First-principles data

Formula  Symmetry  Case  Theory  Remark  Result  experimental value
TiNbN2  P-6m2  (11-20) slab, 7.4 Å thick  DFT (PBE)  -  mean distance to the nearest neighbour 2.055 Å; distance between the film's outermost nuclei 5.795 Å; shortest distance between two atoms 1.952 Å  -
MnAl2O4 spinel  Fd-3m  neutral Al vacancy, 28-atom cell  DFT (PBE)  doubtful  net spin moment of the cell 0.001 μB; largest spin moment on one atom 3.291 μB  -
ZnSnO3  C2/m  -  DFT (PBEsol)  -  calculated smallest direct gap 0.808 eV  ZnSnO3 (R-3): band gap = 3.7 eV (powder, optical absorption)
LaI3  R-3  -  r2SCAN+D3(BJ)  -  calculated smallest direct gap 3.469 eV  -
PtNi2CuAl6  P3m1  Si at the Al position (next to 6 Ni), site fraction 1/18  r2SCAN+rVV10  -  substitution energy 0.46 eV  -
sapphire (Al2O3)  -  (0001) slab, 8.7 Å thick  DFT (r2SCAN)  doubtful: it includes the strain energy of another functional's geometry  surface energy 1.88 J/m2  Al2O3 (R-3c): mean surface energy = 1 J/m² (from equilibrium with liquid nickel, sessile drop)
HfZrTi2O8  P2  neutral Hf-on-Ti antisite (site 1 of 2), 24-atom cell  hybrid DFT (HSE06)  -  calculated widest gap near the Fermi level 4.770 eV; calculated gap between filled and empty levels 4.770 eV  -
rutile-type IrO2  -  -  DFT (PBE)  -  density of states within about 0.2 eV of the Fermi level 0.471 states/eV per atom  -
Ti3Ta3Ru4Cu2  P-3m1  -  DFT (PBE)  -  bulk modulus 208 GPa  -
ScInO3  R3c  -  B3LYP  doubtful: it includes the strain energy of another functional's geometry  energy of mixing from In2O3 and Sc2O3 in the R-3c structure 15.84 meV/atom  -
L12 YPt3  -  Ni at the Pt position, site fraction 1/24  DFT (r2SCAN)  doubtful  density of states within about 0.4 eV of the Fermi level 0.598 states/eV per atom  -
ordered PtGe0.5Si0.5  Pmn21  -  DFT (PBEsol)  -  density 13.10 g/cm³; mean distance to the nearest neighbour 2.460 Å; lattice constant a 3.629 Å; lattice constant b 5.708 Å; lattice constant c 6.011 Å; mean distance from Pt to its 10 nearest neighbours 2.704 Å  -
BaSrHfTiO6  F-43m  neutral vacancy on the Hf sublattice, 40 atoms per supercell  DFT (PBE)  -  mean outward shift of the defect site's first shell of neighbours 0.093 Å; largest shift of a host atom 0.326 Å  -
ScAl3O6  Cm  neutral vacancy on the O sublattice (next to 1 Al and 2 Sc), 30 atoms per supercell  DFT (r2SCAN)  -  mean outward shift of the defect site's first shell of neighbours -0.113 Å; largest shift of a host atom 0.173 Å  -
HfMoO5  Pmn21  -  DFT (PBE)  doubtful: it includes the strain energy of another functional's geometry  formation energy -2.55 eV/atom  -
α-SnO  P4/nmm  two-dimensional (2D) nanosheet, 4-layer-thick film  DFT (LDA)  -  ionization potential 4.51 eV  SnO (P4/nmm): ionisation energy = 4.65 eV (film, p-type, measured in air, photoelectron spectroscopy in air)
Cu2InScO4  P-3m1  -  r2SCAN+D3(BJ)  -  volume 13.0 Å³/atom  -
ordered Ga0.125Al0.875N  Pmm2  -  DFT (PBEsol)  -  lattice constant a 3.107 Å; lattice constant b 6.213 Å; lattice constant c 8.779 Å  -
SrPbHfTiO6  Pmmm  -  DFT (PBE)  -  formation energy -2.84 eV/atom  -
In6As5Sb  P3m1  Ge at the As position (site 1 of 5), site fraction 1/15  SevenNet-0+D3(BJ) (machine-learned potential)  -  substitution energy 0.59 eV  -
ZrPtSi2  Pmc21  (010) surface, 6.9 Å film  DFT (PBE)  -  work function 2.98 eV  -
orthorhombic tridymite (SiO2)  C2221  (110) slab, 4.4 Å thick  DFT (LDA)  -  calculated band gap 5.48 eV  bulk SiO2 (phase not stated): band gap = 9.0 eV (300 K)
HfTi5N6  P-1  -  RPBE  -  density of states within about 0.4 eV of the Fermi level 0.410 states/eV per atom  -
ZrTa2Au  Ama2  -  PET-MAD-S 1.6 (machine-learned potential)  -  volume 18.7 Å³/atom  -